Simulation summary

formula & symmetry & system & method & remark & result & experimental value \\
\hline
Ga₂AlAsSb₂ & P3m1 & (112̄0) slab, film 4.2 angstroms in thickness & DFT (PBE) & - & calculated E_gap 1.50 eV & - \\
KAgO2 & P21/c & (010) surface, 3.7 Å film & MACE-MPA-0 (machine-learned potential) & - & surface formation energy 0.14 J/m2 & - \\
CdI2-type PtSe₂ & - & isolated sheet, thickness of 3 layers & PBE+D3(BJ) & - & cleavage energy E_cl 0.73 J/m2 & - \\
SrHfCO & R3m & P atom occupying an O lattice site, site fraction 1/7 & DFT (r2SCAN) & doubtful & total spin magnetic moment of the cell 0.481 Bohr magnetons; highest spin magnetic moment among all atomic sites 0.060 Bohr magnetons & - \\
LaLuN₂ (lanthanum lutetium nitride) & P4/mmm & - & DFT-LDA & doubtful: the cell and its end members may not have kept one structure & alloy formation enthalpy from the Fm3̄m parent compounds LuN and LaN 198.3 meV/atom & - \\
rhombohedral Cr2S3 & R-3 & - & DFT (PBE) & - & highest spin magnetic moment among all atomic sites 2.809 Bohr magnetons & ordered moment = 1.82 μB (β, for Cr, 4.2 K, Cr III site) \\
InTe (indium telluride) & R3m & isolated sheet, thickness of 2 layers & hybrid DFT (HSE06) & doubtful & electron affinity (EA) 3.77 eV & - \\
V2WTi & Fm-3m & (110) surface, 8.7 Å film & DFT (PBEsol) & - & DOS within ~0.2 eV of E_F 1.596 states/eV per atom & - \\
ordered In₀.₅Al₀.₅N & I4̄2d & (110) slab, film 6.6 angstroms in thickness & PBE+rVV10L & doubtful: it includes the strain energy of another functional's geometry & surface formation energy 1.96 J/m2 & - \\
Zr3TiC4 & Pm-3m & neutral Ti-on-Zr antisite, 32-atom cell, from the pure elements & DFT (r2SCAN) & - & formation energy 0.34 eV & - \\
rock-salt GaN & Fm-3m & (001) surface, 8.5 Å film & revPBE+D3(BJ) & - & surface formation energy 1.60 J/m2 & - \\
Pd3Li3Al2 & Pmm2 & neutral O interstitial, 32-atom cell, from the pure elements & DFT (r2SCAN) & doubtful: it includes the strain energy of another functional's geometry & formation energy -4.95 eV & - \\
CsK3IBr3 & Pm-3m & neutral K vacancy, 32-atom cell & DFT (r2SCAN) & - & average outward displacement of the defect's nearest neighbors 0.182 Å; greatest distance moved by any host atom 0.280 Å & - \\
Cd₂PCl & R3m & (112̄0) slab, film 10.8 angstroms in thickness & DFT (r2SCAN) & - & E_vac − E_VBM 5.09 eV & - \\
La₃SiI₅ & P1̄ & (010) slab, film 8.7 angstroms in thickness & PET-MAD-S 1.6 (machine-learned potential) & - & surface formation energy 0.09 J/m2 & - \\
InAlCTe & R3m & (112̄0) slab, film 5.8 angstroms in thickness & DFT (PBEsol) & - & avg. NN distance r_NN 2.159 Å; slab thickness d between the centres of the outermost atoms 4.511 Å; minimum atomic pair distance r_min 1.890 Å & - \\
wurtzite MgO & P6₃mc & (112̄0) slab, film 6.6 angstroms in thickness & rigid-ion Morse (force field) & - & surface formation energy 1.28 J/m2 & MgO (Fm-3m): mean surface energy = 1.04 J/m² (total surface energy, extrapolated to 0 K, heat of solution) \\
PtRu₃Ni₂Si₃ (platinum ruthenium nickel silicide) & Amm2 & - & DFT (PBEsol) & - & E_form -0.55 eV per atom & - \\
ZrS2 & - & sheet & DFT (PBE) & - & electron affinity (EA) 5.25 eV & - \\
BaSrZrGeO6 & F-43m & neutral Sr vacancy, 40-atom cell, from the pure elements & DFT (r2SCAN) & - & formation energy 9.36 eV & - \\
A15 Nb3Pt & Pm-3n & neutral Pt-on-Nb antisite, 32-atom cell, Nb-rich & DFT (PBEsol) & - & formation energy 1.05 eV & - \\
costibite (CoSbS) & - & Mn atom occupying a Co lattice site, site fraction 1/8 & DFT (PBE) & doubtful: it includes the strain energy of another functional's geometry & energy of substitution 0.36 eV & - \\
InGaN2 & P-4m2 & - & PW91 & - & calculated E_gap 0.21 eV & In0.5Ga0.5N (alloy, wurtzite, P63mc): band gap = 1.75 eV (film, 295 K, optical absorption) \\
ordered PtS₀.₄Se₁.₆ & P1 & - & GFN1-xTB (tight binding) & - & DOS within ~0.4 eV of E_F 0.294 states/eV per atom & - \\
SnSb2S2Te2 & R3m & - & r²SCAN+rVV10 & doubtful: it includes the strain energy of another functional's geometry & E_form -0.24 eV per atom & - \\
SiC & C2/m & (100) slab, film 19.9 angstroms in thickness & DFT (r2SCAN) & - & electron affinity (EA) 3.47 eV & SiC (4H, P63mc): electron affinity = 3.6 eV (300 K) \\
YLuTa₂O₈ (yttrium lutetium tantalum oxide) & P2 & - & DFT (PBEsol) & doubtful: it includes the strain energy of another functional's geometry & E_form -3.29 eV per atom & - \\
FeGa intermetallic & Pm3̄m & - & DFT (r2SCAN) & - & mean atomic volume 12.7 Å³ per atom & FeGa (R-3m): volume = 13.33 Å³/atom (diffraction) \\
Mg₈O₇N & P4/mmm & dopants on mutually distant sites & MACE-MPA-0+D3(BJ) (machine-learned potential) & - & pair interaction energy E_int (negative values indicate attraction) 0.603 eV & - \\
MnCoSb4 & P2/m & - & DFT (PBE) & - & DOS within ~0.4 eV of E_F 0.540 states/eV per atom; spin polarisation in the vicinity of the Fermi level -32.50 %; highest spin magnetic moment among all atomic sites 2.385 Bohr magnetons & - \\
MoS₂ (molybdenum sulfide) & - & Sb atom occupying a S lattice site in a sheet, 4.17% Sb doping & DFT (PBEsol) & - & thickness between the outermost atoms 3.658 Å; doped-site bond distance d_avg, averaged over the 3 nearest neighbours 2.780 Å; per-atom area change ΔA/A_0 0.162 % & - \\
ZrSnSe₄ (zirconium tin selenide) & - & isolated sheet & DFT (r2SCAN) & - & electron affinity (EA) 6.20 eV & - \\